Calculated properties

formula	space group	case	theory	remark	ω_max(Γ) [cm-1]	measured
ordered Sn0.25Si0.75C	P-43m	+1% [111] uniaxial strain	DFT (PBEsol)	without LO-TO splitting	776	-
YCl3 (yttrium chloride)	-	atomically thin sheet	SevenNet-0+D3(BJ) (machine-learned potential)	without LO-TO splitting	243	-
InAlPAs	P3m1	+1.5% uniaxial strain along [11-20]	PET-MAD-S 1.6 (machine-learned potential)	without LO-TO splitting	370	-
ordered Sn0.0625Ge0.0625Si0.875	P-42m	-	DFT (PBEsol)	without LO-TO splitting	492	-
Al3PAs2	I-4m2	+2.25% uniaxial strain along [100], other dimensions held	DFT-LDA	without LO-TO splitting	417	-
TiNbN2 (titanium niobium nitride)	R-3m	-	MACE-MPA-0 (machine-learned potential)	without LO-TO splitting	518	-
TiRuIrAl intermetallic	P4mm	-	PET-OMat-S (machine-learned potential)	without LO-TO splitting	397	-
ordered CdS0.5Se0.5	Pmn2_1	keeping the Sn2SSe lattice	r²SCAN+rVV10	without LO-TO splitting	244	-
In6AlSb7 (indium aluminum antimonide)	R3	-	SevenNet-l3i5 (machine-learned potential)	without LO-TO splitting	257	-
ClNZr	-	atomically thin sheet, -1.5% in-plane uniaxial strain perpendicular to the shortest lattice vector	DFT (r2SCAN)	without LO-TO splitting	663	-
Al2As2InP	I-4m2	-	DFT (PBEsol)	without LO-TO splitting	397	-
WO3 (tungsten oxide)	Pm-3m	-3% [110] uniaxial strain	MACE-MPA-0 (machine-learned potential)	without LO-TO splitting	626	-
1T-S2Sn	-	-1% [11-20] uniaxial strain	PBE+D3(BJ)	without LO-TO splitting	334	unstrained S2Sn (P-3m1): highest zone-centre phonon 339 cm⁻¹ (single crystal, room-temperature far-infrared reflectivity)
SrCaZrMoO6	Pmmm	-	CHGNet 0.3.0 (machine-learned potential)	without LO-TO splitting	748	-
TaW intermetallic	Cmmm	(001) in-plane biaxial strain of +2.4%	DFT (PBEsol)	without LO-TO splitting	191	-
cubic perovskite NbO3Sr	Pm-3m	-0.5% [110] uniaxial strain	DFT (PBE)	without LO-TO splitting	585	-
hcp Ru	-	(0001) in-plane biaxial strain of +2%	EAM (force field)	without LO-TO splitting	340	-
LaRu3Si2	P6/mmm	-	DFT (PBEsol)	without LO-TO splitting	433	-
zinc-blende AsGa	-	ε_biax = +3% in the (001) plane, all other strains zero	optB88-vdW	without LO-TO splitting	236	unstrained AsGa (F-43m): highest zone-centre phonon 269 cm⁻¹ (far-infrared ellipsometry)
HfN (hafnium nitride)	P6_3/mmc	-	PET-OMAD-S (machine-learned potential)	without LO-TO splitting	634	-
TiTaVN3 (titanium tantalum vanadium nitride)	Imm2	-	PET-OMat-S (machine-learned potential)	without LO-TO splitting	608	-
Sr2ZrSnO6 (strontium zirconium tin oxide)	I4/m	-	MACE-MPA-0+D3(BJ) (machine-learned potential)	without LO-TO splitting	749	-
In2Sn	Fm-3m	-	optB86b-vdW	without LO-TO splitting	103	-
LiZrPt2 intermetallic	Fm-3m	at a pressure of 6 GPa	PET-OMAD-S (machine-learned potential)	without LO-TO splitting	398	-